| compound | space group | theory | shear modulus [GPa] | Young's modulus [GPa] | experiment |
|---|---|---|---|---|---|
| orthorhombic MoCo<sub>2</sub>B<sub>4</sub> | Immm | DFT (r2SCAN) | 198.2 | 493 | Young's modulus 420 GPa (nanoindentation) |
| hexagonal Hf<sub>2</sub>ReB<sub>6</sub> | P6/mmm | DFT (r2SCAN) | 209.7 | 503 | - |